Computed values

| formula | space group | case | method | computed lowest direct band-gap energy E_dir [eV] | measured |
|---|---|---|---|---|---|
| β-trisilicon tetranitride | P63/m | - | HSE06@PBE | 6.033 | Si3N4 (γ, spinel, Fd-3m): band gap 5.05 eV |
| cubic aluminum monophosphide | - | -1.2% biaxial strain in the (110) plane | LDA | 3.236 | unstrained AlP (zincblende, F-43m): smallest direct gap 3.62 eV (300 K, excitonic gap, photoluminescence) |
| ordered Sn0.5Ge0.5S | - | 2D form, +1.5% uniaxial strain in its plane, at right angles to a shortest lattice vector | LDA | 1.434 | - |
| dialuminum trisulfide | R-3 | - | HSE03 | 3.153 | Al2S3 (P61): band gap 4.1 eV |
| Cd2Mg6S5Se3 | P3m1 | - | HSE06@PBE | 2.279 | - |
| ordered Mg0.5Hg0.5Se | P3m1 | -2.25% uniaxial strain along [1-100] | vdW-DF-cx | 0.398 | - |
| InBAl2As4 | Pm | -2.4% uniaxial strain along [100], other dimensions held | GLLB-SC | 1.006 | - |
| SrGaSnH | P3m1 | - | PW91 | 0.347 | - |
| KScSTe | Pmm2 | - | r2SCAN | 1.869 | - |
| Al3AsSb2 | P3m1 | - | PBE | 0.164 | - |
| NaScHf2O6 | Pmm2 | - | PBE | 3.481 | - |
| wurtzite AlSb | P63mc | - | PBE0 | 2.172 | AlSb (F-43m): smallest direct gap 2.22 eV (300 K) |
| rock-salt InN | Fm-3m | - | PBE | 1.105 | InN (P63mc): band gap 0.7 eV (photoluminescence) |
| PbZrO2Se | P4/mmm | at 7.5 GPa | GLLB-SC | 1.725 | - |
| rubidium hexafluoroplatinate(IV) | P-3m1 | on the lattice of K2PtF6 | HSE06 | 4.794 | - |
| strontium titanium trioxide | P4mm | - | LDA | 2.193 | SrTiO3 (Pm-3m): smallest direct gap 3.74 eV (photoelectrolysis quantum efficiency) |